Within r²SCAN, BaSrCa2As2O (I4mm) is found to have a calculated smallest direct gap of 1.127 eV.
Measurements on unstrained Ca2GeO4 (Pnma) find a volume of 14.46 Å³/atom (295 K, diffraction). K2NiF4-type calcium orthogermanate (-0.75% biaxial strain in the (001) plane) was studied in revTPSS, where its V/N equals 11.7 A^3/atom.
intermetallic SrMg$_2$Cu$_2$ (I4/mmm, No. 139) was studied in PBEsol (remark: without LO-TO splitting), where its ω$_{max}$(Γ) equals 269 cm-1.
Within r²SCAN, intermetallic NbSn (I4/mmm, No. 139) (+0.8% uniaxial strain along [001]) is found to have a mean transverse normal strain of -0.188 %.
Si$_2$C$_3$ (Imma, No. 74) (+0.8% biaxial strain in the (010) plane) was studied in r2SCAN+D3(BJ), where its distance from C to its farthest first-shell neighbor equals 1.529 Å and its lattice strain Δd/d$_0$ of the (010) planes equals -0.398 %.
intermetallic AuAl$_8$ (I4/mmm, No. 139) (+1.5% biaxial strain in the (100) plane) was studied in r2SCAN-L, where its DOS within ~0.2 eV of E$_F$ equals 0.332 states/eV per atom.
intermetallic TaVIr$_{10}$ (Imm2, No. 44) (+2.4% biaxial strain in the (001) plane) was studied in r²SCAN, where its calculated VBM–CBM gap equals 0.00 eV.
In the lab, unstrained Cu2CdSiTe4 (tetragonal, I-42m) shows a = 6.12, c = 11.79 Å and a density of 5.8811 g/cm³ (calculated from X-ray cell). stannite-type Cu$_2$CdSiTe$_4$ (-3% biaxial strain in the (100) plane) was studied in HSE06, where its c equals 11.55 Å, its theoretical density equals 5.874 g/cc, its average nearest-neighbour interatomic distance equals 2.572 Å, its smallest first-neighbour distance of copper equals 2.569 Å and its distance from Cu to its farthest first-shell neighbor equals 2.574 Å.
Within rev-vdW-DF2, Hf$_3$S$_5$Te (P31m, No. 157) is found to have a calculated VBM–CBM gap of 0.66 eV.
Within r2SCANh, K$_4$NaLiB$_2$P$_4$ (Cm, No. 8) is found to have a calculated VBM–CBM gap of 2.66 eV.
Within PBEsol, MgAg2SiS2Se2 (C2) (remark: without LO-TO splitting) is found to have an ω$_{max}$(Γ) of 484 cm-1.
CuSiP$_2$ (I$\bar{4}$2d, No. 122) was studied in PET-OMAD-S (machine-learned potential), where its formation energy per atom equals -0.15 eV/atom.